Calculated properties

When cubic AlBa2SbO6 (space group Fm-3m, no. 225) is calculated with DFT (r2SCAN), the volume is 12.7 Å3/atom.

When orthorhombic AlZn2Sr2 (space group Immm, no. 71) is calculated with DFT (r2SCAN), the volume is 26.5 Å3/atom.

When Sc12Ir3Br16 (space group P-1) is calculated with r2SCAN+rVV10, the volume is 27.6 Å3/atom.

We ran r2SCAN+rVV10 on triclinic C32H36N2O4S2 (space group P-1, no. 2) and found that its volume is 9.1 Å3/atom.

When triclinic SnFe2CsBr8 (space group P1, no. 1) is calculated with r2SCAN+U+rVV10, the volume is 33.2 Å3/atom.

We ran DFT (r2SCAN) on orthorhombic TcPaH5 (space group Immm, no. 71) and found that its volume is 8.4 Å3/atom.

We ran DFT (r2SCAN) on Tl3SrCd2F9 (space group P-3m1) and found that its volume is 18.5 Å3/atom.

When monoclinic Y4GePTe2 (space group P2/m, no. 10) is calculated with r2SCAN+rVV10, the volume is 26.5 Å3/atom.

We ran r2SCAN+U on tetragonal Pu2KF6 (space group I4/mmm, no. 139) and found that its volume is 16.9 Å3/atom.

We ran DFT (r2SCAN) on orthorhombic Zn2MgSrF8 (space group Cmmm, no. 65) and found that its volume is 13.0 Å3/atom.

We ran DFT (r2SCAN) on tetragonal Sn2La2Sr (space group P4/mbm, no. 127) and found that its volume is 34.6 Å3/atom.

When C12H16Cl2O2 (space group P21/c) is calculated with r2SCAN+rVV10, the volume is 9.4 Å3/atom.

Experimentally, Cs2Ti(IO3)6 (R-3) has a volume of 16.96 Å³/atom (296 K, diffraction). We ran DFT (r2SCAN) on Cs2Ti(IO3)6 (space group R-3) and found that its volume is 17.2 Å3/atom.

We ran r2SCAN+rVV10 on NaAgPuBr6 (space group P-31c) and found that its volume is 30.2 Å3/atom.

When orthorhombic AlW5Ta6 (space group Immm, no. 71) is calculated with DFT (r2SCAN), the volume is 16.8 Å3/atom.

We ran DFT (r2SCAN) on cubic ZnFe22C6 (space group Fm-3m, no. 225) and found that its volume is 10.1 Å3/atom.